Within DFT-PBEsol, Ga2 Ru1 (No. 70) (under biaxial strain of +2% in the (100) plane, other dimensions fixed) is found to have an energy relative to the unstrained structure of 14.58 meV atom⁻¹ and an average in-plane stress (tensile positive) of 7.974 GPa. Cs3 F4 Tl1 (No. 160) was studied in DFT (LDA), where its calculated E_gap equals 3.9 eV. Cu3 Rh2 (No. 166) was studied in HSE03 (remark: without LO-TO splitting), where its highest phonon wavenumber at q = 0 (without LO–TO splitting) equals 236 cm⁻¹. MgZnSe2 (R3m) (at 1.5 GPa) was studied in PET-OMat-S (machine-learned potential), where its isotropic average of the lattice thermal conductivity tensor at 300 K equals 11.90 W/(m K), its κ_lat ⊥ c at 300 K equals 12.31 W/(m K), its κL along the c axis at 300 K equals 11.06 W/(m K) and its isotopically pure lattice thermal conductivity κ_pure at 300 K, averaged over x, y and z equals 12.50 W/(m K). Hg1 S1 (No. 160) was studied in DFT-PBEsol, where its lowest q = 0 optical phonon frequency ν_opt (minus sign if imaginary) equals 23.76 cm⁻¹. C1 Cl1 O2 Pb1 (No. 12) (+1% (010) biaxial strain) was studied in DFT (r2SCAN), where its cell length a equals 5.990 angstrom, its lattice constant b equals 5.876 angstrom, its c-axis lattice parameter equals 9.568 angstrom, its calculated density equals 5.681 g/cm³, its mean nearest-neighbour (NN) spacing equals 1.849 angstrom and its d_min(Pb–first shell) equals 2.495 angstrom. Experimentally, C1 Cl1 O2 Pb1 (C2/m) has a = 5.941, b = 5.871, c = 9.421 Å (powder X-ray diffraction, on the paper's own axes). Al1 Ga1 Ti1 (No. 129) was studied in DFT (r2SCAN), where its room-temperature resistivity equals 31 uOhm cm. Within HSEsol, Cs2 Pb1 Sb2 Sn1 (No. 6) is found to have a calculated E_gap of 0.6 eV.